DFT results

Task: estimate the DFT (r2SCAN) result for Tb₄Ag₄Ga₂Al₆H (space group P2) (spin polarization neglected).
Answer: mass per unit volume 7.15 g/cm3 and Fermi-level density of states 0.312 per eV per atom

Q: What does r²SCAN+U give for FeVO₄ (space group C2/m)?
A: The mass per unit volume is 3.89 g/cm3 and the energy above the convex hull of competing phases is 11 meV atom⁻¹.
Experiment gives FeVO4 (P-1) a density of 3.6 g/cm³.

Q: What does DFT (r2SCAN) give for FeCo₁₄Ge (space group P4/mmm)?
A: The largest local moment is 2.96 Bohr magnetons, the magnetization is 1.83 T, the magnitude of the spin polarisation of the Fermi-level density of states is 60 % and the lowest energy among non-FM spin configurations, referenced to FM is 85 meV per magnetic atom.

Task: estimate the DFT (r2SCAN) result for a (10-1) slab of Zn₂Si₂SbAs₃ (space group C2).
Answer: surface energy σ 0.75 J/m^2

Task: estimate the DFT (r2SCAN) result for Cu₂MgSiS₄ (space group Pmn2₁).
Answer: formation energy -0.85 eV/atom

Task: estimate the DFT (r2SCAN) result for a (110) slab of Y₂CdIn (space group Fm-3m).
Answer: WF 3.73 eV

Q: What does r²SCAN+rVV10 give for CsSc₃Te₄ (space group P6₃/mmc)?
A: The magnetization M is 0.00 μB/atom.

Q: What does r²SCAN+rVV10 give for the (103) surface of LaPd2Sb2 (space group P4/nmm)?
A: The WF is 4.19 eV.

Q: What does r²SCAN+rVV10 give for Sc₃Rh₅B₂ (space group P4/mbm)?
A: The volume per atom is 13.7 Å^3/atom.
Experimentally, it has a volume of 13.68 Å³/atom (diffraction).

Q: What does DFT (r2SCAN) give for ZrFe₁₀Si₂ (space group Immm)?
A: The largest local moment is 2.82 Bohr magnetons, the magnetization is 1.69 T, the magnitude of the spin polarisation of the Fermi-level density of states is 18 % and the lowest energy among non-FM spin configurations, referenced to FM is 153 meV per magnetic atom.

Task: estimate the HSE06+D3 result for chalcopyrite CuGaSe₂ (space group I-42d).
Answer: magnetization M 0.00 μB/atom

Q: What does DFT (r2SCAN) give for a (111) slab of VNiB (space group Cmcm) (spin polarization neglected)?
A: The WF is 4.88 eV.